clean Mo(110) surface after uptake of 10.7 N atoms/nm², reaction NH3(g) → N(surface) + 3/2 H2(g), 0.84 nm² cell
functional: rev-vdW-DF2//r2SCAN+rVV10
remark: r2SCAN+rVV10 missed its lab check; a rebuilt layer, which a real surface needn't reach
mean reaction energy (from zero up to this coverage): -0.68 eV

Y2Ru3Ge5 (No. 72), r2SCAN structure, axes c < a < b
functional: r²SCAN
ballistic conductance per area (across the (111) plane): 0.106 ×10¹⁵ S/m²

*CF3C(O)CC(O)CF2O → *CF3C(O)CC(O)CFO + *F over Cu(111)
functional: rev-vdW-DF2
remark: not checked against measurements
reaction energy (each species adsorbed separately): -0.41 eV

NbRu (No. 123), r2SCAN structure
functional: r²SCAN
remark: the lattice has imaginary phonons at 295 K in one or more functionals
product ρλ of resistivity and mean free path (constant mean free path, along a): 5.85 ×10⁻¹⁶ Ω m²
product ρλ of resistivity and mean free path (constant mean free path, along c): 4.67 ×10⁻¹⁶ Ω m²
product ρλ of resistivity and mean free path (constant mean free path, from the conductivity's mean over directions): 5.40 ×10⁻¹⁶ Ω m²

a-AlF3, reaction Al* + 3 F* + 3 H(Me2amd)(g) → Al vacancy + Al(Me2amd)3(g) + 3 HF(g) (Me2amd = N,N'-dimethylacetamidinate) at a top Al atom (originally bonded to 5 F), 1.39 nm² cell
functional: HSE06-D3(BJ)//r2SCAN+rVV10
remark: r2SCAN+rVV10 missed its lab check on which materials etch; one site of one small amorphous model
overall reaction energy per atom removed: 4.66 eV

niobium interstitial in amorphous WN, relaxed from the largest voids, mean over sites
functional: r²SCAN
remark: not checked against measurements; a learned potential made the glass
solution energy (against bulk Nb): -0.92 eV

aqueous equilibrium [TiCl(OH)(H2O)4]²⁺ + Cl⁻ + H⁺ ⇌ [TiCl2(H2O)4]²⁺ + H2O
functional: PBE0-D3(BJ)/SMD//B3LYP-D4 with 12 explicit outer waters
remark: not checked against measurements, and ωB97M-V/SMD's mean absolute error on binding constants is 1.8 log units
log10 of the equilibrium constant at 25 °C: -11.5

LaMgRh (No. 62), axes b < a < c
functional: r²SCAN
lattice constant a: 7.654 Å
lattice constant b: 4.179 Å
lattice constant c: 16.941 Å
experimental value: a = 7.601, b = 4.199, c = 17.026 Å (diffraction, on the paper's own axes)

clean Ru(0001) surface, reaction [C11H19O2]* + Ru(EtCp)2 → EtCp* + [C11H19O2]Ru(EtCp)* (Ru(EtCp)2 = bis(ethylcyclopentadienyl)ruthenium) at a full inhibitor layer of 2,2,6,6-tetramethyl-3,5-heptanedione (enol) (bound by Hthd → C11H19O2* + ½ H2; 1.9 per nm²), 1.57 nm² cell, gas at 10 Pa
functional: transition-state theory on r2SCAN+rVV10
remark: not checked against measurements; from a constrained structure, not a true saddle; the final products' energy is unknown; with estimated vibrations
log10 of the net rate per site in s⁻¹, ignoring competing reactions (150 °C): -68.3
log10 of the net rate per site in s⁻¹, ignoring competing reactions (250 °C): -55.6
log10 of the net rate per site in s⁻¹, ignoring competing reactions (350 °C): -46.9

amorphous mixed oxide of indium, gallium and zinc in the atomic proportions 1:3:2, O atom (bonded to 3 In and 1 Ga; 3.87 Å from the defect) at an O vacancy (charge +2; the missing O was bonded to 1 In and 3 Ga; nearest metals Ga at 2.2 Å, In at 2.3 Å, Ga at 2.5 Å, Ga at 2.6 Å and Ga at 3.0 Å)
functional: r²SCAN
remark: not checked against measurements; a learned potential made the glass; without the cell's charged background, about 0.2 eV higher per unit of positive charge; with the core hole its sign may differ
initial-state O 1s binding-energy shift (relative to its element's mean in the defect-free film): 0.23 eV
initial-state O 1s binding-energy shift (relative to the same atom without the defect): 0.03 eV

surface reaction TaNCl2(a) → TaNCl(a) + Cl(a) on the N termination of ε-TaN(10-11)
functional: optB88-vdW//rev-vdW-DF2
remark: this method puts whole depositions too far uphill
reaction energy (each species adsorbed separately): -0.06 eV

a shorted capacitor of tetragonal (P4mm) BaTiO3 (001) between Al(001) electrodes, 17 cation planes thick, ending in BaO, fcc Al strained to fit the film, abrupt single-domain model, planes counted from the interface that the polarization points away from
functional: r2SCAN+rVV10
remark: not checked against measurements; an electrode reconstructed
mean cation Bader charge in cation plane 13: 1.56 e
mean cation Bader charge in cation plane 14: 2.25 e
mean cation Bader charge in cation plane 15: 1.56 e
mean cation Bader charge in cation plane 16: 2.22 e
mean cation Bader charge in cation plane 17: 1.48 e

Co/Si-terminated CoSi(100) with adsorbed SiCl3I
functional: r2SCAN+rVV10//rev-vdW-DF2
remark: the same calculation in rev-vdW-DF2 missed its lab check; the slab's lower magnetic state isn't used
adsorption energy (negative if bound): -1.15 eV
formation energy (against HCl(g), SiH4(g), HI(g) and H2(g)): -4.29 eV

Zr_Hf at the 180° domain wall on (010) in polar orthorhombic HfO2 (space group Pca2_1), with the tetragonal pattern kept and the polar layers in register, at +1% biaxial strain across the polar axis, charge 0, defect at (0, 0, 0) of the non-polar parent's cell, one defect per 53 Å² of wall
functional: LDA on r2SCAN+rVV10 geometries
remark: not checked against measurements
binding energy to the wall (positive if they attract): 0.025 eV
size of its energy difference between the two domains: 0.000 eV

LuAu2 (No. 139), r2SCAN structure
functional: PBEsol + Boltzmann transport with a constant mean free path
remark: the same calculation in r2SCAN missed its lab check
apparent carrier density from the size of the mean Hall coefficient at 295 K: 13.1 ×10²² cm⁻³
Hall mobility at 295 K per nm of mean free path: 0.310 cm²/(V s)

SiH2Cl–MoSi2(110) adsorption system (tetragonal substrate, molybdenum/silicon surface termination)
functional: optB88-vdW//rev-vdW-DF2
remark: the same calculation in rev-vdW-DF2 missed its lab check
formation energy (against SiH4(g), HCl(g) and H2(g)): -1.94 eV

H-covered Si(001)-2×1, band of the Si-H stretch of SiH bonded to B and two Si (one mode per cell) at the reacting site after the step BH3(g) + H* → BH2* + H2(g) (at a surface Si atom), 2.4 nm² cell
functional: rev-vdW-DF2
remark: the product may have lower forms
harmonic wavenumber: 2036 cm-1

4H-SiC(0001) with single-bilayer steps and hydrogen passivation everywhere but the reaction site, reaction F* + H* → HF(g) (recombinative desorption) at two neighbouring atoms of a step's edge (C-F and C-H), 2.62 nm² cell
functional: RPBE//r2SCAN+rVV10
remark: r2SCAN+rVV10 missed its lab check on barriers; a higher saddle may lie on the way; a spin crossing wasn't calculated; other bonds change too; the surface rearranged as it relaxed
activation barrier: 2.93 eV

iridium (No. 225), exchange of a solute In atom with a neighboring Ir vacancy, 2.72 Å jump with fractional vector 0, 0.5, 0.5
functional: RPBE
remark: not checked against measurements
energy barrier: 0.64 eV

one added water molecule (whole or as two hydroxyls) in amorphous In-Ga oxide (In:Ga = 3:1), Fermi level at the conduction band minimum, against water vapour
functional: DD-PBE0
remark: a learned potential made the glass; not checked against measurements, and a related check on crystals missed; without dispersion
standard deviation over sites beside voids of the formation energy (charge 0, as two hydroxyls): 0.33 eV
standard deviation over sites beside voids of the formation energy (charge 0, as a whole molecule): 0.26 eV

HF2⁻ attack on a GeF3-SnH3 cluster representing GeSn with Ge–Sn bond rupture in aqueous medium, 3 further explicit waters, etchant at 1 mol/L, associative path
functional: LC-ωPBE-D3(BJ)/SMD//B3LYP-D4
remark: this method missed its lab check; the change with temperature is unreliable; B3LYP-D4 and ωB97M-V disagree, so the saddle may be misplaced
log10 of the Eyring rate per bond in s⁻¹ (80 °C, 1 mol/L of etchant): -8.7

bixbyite indium oxide (No. 206), B_{i} defect, charge +3
functional: HSE
distance from B to O (the 2 nearest O): 1.47 Å
stretching force constant between B and O (the 2 nearest O): 11.8 eV/Å²
distance from B to O (the 3rd to 4th nearest O): 1.50 Å
stretching force constant between B and O (the 3rd to 4th nearest O): 7.9 eV/Å²
distance from B to In (the nearest In): 2.64 Å
stretching force constant between B and In (the nearest In): 5.5 eV/Å²

5-layer stack of WSe2 in AbA BcB AbA BaB CbC stacking, sites lettered from the bottom, anions in capitals
functional: LDA
remark: not checked against measurements
spacing between the facing atomic planes of layers 1 and 2 (from the bottom): 3.079 Å
spacing between the facing atomic planes of layers 2 and 3 (from the bottom): 3.089 Å
spacing between the facing atomic planes of layers 3 and 4 (from the bottom): 3.071 Å
spacing between the facing atomic planes of layers 4 and 5 (from the bottom): 3.080 Å

Ge-Ge bond-breaking attack of HF2⁻(aq) on the GeH(GeH3)F-GeH3 cluster model of germanium, 3 further explicit waters, etchant at 1 mol/L, associative path
functional: LC-ωPBE-D3(BJ)/SMD//B3LYP-D4
remark: this method missed its lab check; no saddle was found, so a constrained structure stands in for it
Gibbs energy of the first transition state relative to the separated reactants (Ge-F forms, 25 °C): 43.1 kJ/mol
Gibbs energy of the second transition state relative to the separated reactants (Ge-Ge breaks, 25 °C): 155.0 kJ/mol

solution-phase oxidation by HO2⁻ of the Ge–Sn linkage in GeH2(OH)–SnH3 (a cluster mimicking GeSn, with water as solvent), 3 further explicit waters, etchant at 1 mol/L, one-step oxidation
functional: r2SCAN-D4/SMD//B3LYP-D4
remark: this method missed its lab check
Gibbs energy of the reactant complex relative to the separated reactants (25 °C): 5.7 kJ/mol
Gibbs energy of the transition state relative to the separated reactants (Ge-O forms, Sn-O forms, Ge-Sn breaks, O-O breaks and H transfer, 25 °C): 26.4 kJ/mol
Gibbs energy of the product complex relative to the separated reactants (25 °C): -339.9 kJ/mol

germanium, Ru_{Ge} defect, net spin 0 μB at charge 0 and 1 μB at charge -1
functional: HSE
mass-weighted displacement ΔQ between the charge states (0/-1): 2.74 amu^½ Å
largest displacement of an atom between the charge states (0/-1): 0.12 Å

S substituting for Ni at the Σ9 (221)[1-10] symmetric tilt grain boundary in CsCl-type NiAl, one solute atom per 0.74 nm²
functional: RPBE
remark: not checked against measurements; the cut leaves faces that lie above the crystal's plain ones
Rice-Wang change in the work of separation per solute atom (negative if embrittling) (solute at its most stable site on either fracture surface): -3.00 eV

Zn(NH2)⁻ formation by electron attachment to gas-phase ZnCl(NH2) with loss of a neutral chlorine atom
functional: r2SCAN-D4//ωB97X-D3(BJ)
remark: not checked against measurements
thermochemical threshold energy at 0 K: 3.43 eV

aluminum arsenide, Au_{Al} defect
functional: DD-RSH-CAM
emission width at 300 K (electron capture at charge 0): 0.26 eV

Mn–Fe pair (neutral atoms, isolated), lowest electronic state found
functional: scalar-relativistic r2SCAN
highest occupied orbital energy (0.2 Å apart): -5.42 eV
highest occupied orbital energy (0.25 Å apart): -4.40 eV
highest occupied orbital energy (0.3 Å apart): -4.34 eV
highest occupied orbital energy (0.35 Å apart): -3.68 eV
highest occupied orbital energy (0.4 Å apart): -4.83 eV
highest occupied orbital energy (0.45 Å apart): -4.86 eV

oxygen vacancy with incorporated nitrogen near the interface between amorphous Al2O3 and the amorphous InGaZn4O7 beneath it, 2.2 Å into the amorphous InGaZn4O7 from interface 1
functional: HISS
remark: one site in one model; a metastable level in HSE06; the glass itself may hold the carrier; includes a wider rearrangement of the stack; the same calculation in HSE06 missed its lab check
transition level above valence band of amorphous InGaZn4O7 (+2/+1): 2.55 eV

α-alumina (No. 167), Ir_{i} defect, net spin 1 μB at charge +2 and 0 μB at charge +1
functional: DD-r2SCAN
remark: such barriers missed their lab check, and real ones can be far lower
classical capture barrier from the configuration-coordinate curves (electron capture at charge +2): 1.66 eV
Marcus capture barrier (electron capture at charge +2): 0.69 eV
Marcus capture barrier (hole capture at charge +1): 1.67 eV